DFT results

ErAgOS [I-4m2] was studied in PBE (remark: doubtful), where its density of states within about 0.2 eV of the Fermi level equals 1.407 states/eV per atom.
Hf2ZrGeO8 [C222] was studied in PBEsol (remark: doubtful), where its hole mass (harmonic mean over directions) equals 4.684 m_e.
Ge9Si5 [R3m] (biaxial ε_∥ = +1.6%, (0001) plane) was studied in PBE, where its volume equals 23.2 Å³/atom.
FePtNi6 [Pmm2] was studied in LDA (VWN), where its density of states within about 0.2 eV of the Fermi level equals 1.331 states/eV per atom, its spin polarisation near the Fermi level equals -70.85 % and its largest spin moment on one atom equals 2.891 μB.
Rb2PbSnBr6 [P4/m] (at 4 GPa) was studied in HSEsol, where its calculated smallest direct gap equals 0.760 eV.
Fe6SiO8 [P6_3mc] was studied in PBE+U, where its largest spin moment on one atom equals 3.700 μB.
Within PBEsol, In2GaAlS6 [R3] is found to have a mean electron mass of 0.09 m_e.
Sr2HfTiO6 [Amm2] was studied in PBEsol (remark: doubtful), where its hole mass (harmonic mean over directions) equals 1.335 m_e.
Nb4CN3 [Imm2] was studied in PBE, where its density of states within about 0.2 eV of the Fermi level equals 0.383 states/eV per atom.
Pb2Mo3C3Sn2 [P3m1] was studied in rev-vdW-DF2, where its calculated band gap equals 0.00 eV.
Within LDA, a two-dimensional crystal of BN (uniaxial ε = -2.4% along the shortest lattice translation) is found to have an ionization energy of 6.04 eV.
Hf3Se4Te2 [C2/m] (pressure: 1.5 GPa) was studied in HSE06, where its calculated smallest direct gap equals 1.494 eV.
Within SevenNet-0 (machine-learned potential), Ta3VO10 [Pm] (+2% biaxial strain in the (001) plane) is found to have an energy relative to the unstrained cell of 9.302 meV/atom and a mean in-plane stress, positive in tension of 4.467 GPa.
A two-dimensional crystal of CdI2 (in-plane ε_xx = ε_yy = +3%) was studied in r2SCAN (remark: without LO-TO splitting), where its top optical phonon equals 135 cm-1.
tetragonal BaTiO3 (uniaxial strain ∥ [001]: +1.6%) was studied in PBE, where its volume equals 13.6 Å³/atom. When unstrained BaTiO3 (P4mm) is measured, the volume is 12.86 Å³/atom (diffraction).
defect chalcopyrite ZnGa2S4 (biaxial ε_∥ = -1%, (001) plane) was studied in PBEsol, where its volume equals 20.4 Å³/atom.
Within r2SCAN, GeC [P3m1] is found to have a volume of 11.9 Å³/atom.
Within PET-MAD-S 1.6 (machine-learned potential), GaAl2SbAs2 [P3m1] is found to have a shear modulus (Hill average) of 35.00 GPa, a Young's modulus (Hill average) of 87.86 GPa, an elastic constant C11 of 110.1 GPa, an elastic constant C12 of 36.22 GPa, an elastic constant C13 of 30.32 GPa and an elastic constant C33 of 124.4 GPa.
Within PBE, KRbCd2O3 [R-3m] is found to have an energy of formation of -0.78 eV/atom.
Within revPBE, ScTi3C4 [Cmmm] (same cell size and shape as ScTi3N4) is found to have a calculated band gap of 0.00 eV.
Within MACE-MPA-0 (machine-learned potential), Mo6Cr7 [R-3m] is found to have a volume of 13.7 Å³/atom.
Within MACE-MPA-0 (machine-learned potential), ZrOS [I-4m2] (remark: without LO-TO splitting) is found to have a top optical phonon of 486 cm-1.
ZnFe2HfO6 [R3] (+0.75% shear, axes [0001] and [11-20]) was studied in PET-OMat-S (machine-learned potential), where its energy relative to the unstrained cell equals 0.111 meV/atom and its shear stress equals 0.434 GPa.
Within PET-OMat-S (machine-learned potential), Nb6PtAl [Pm-3] (remark: without LO-TO splitting) is found to have a top optical phonon of 281 cm-1.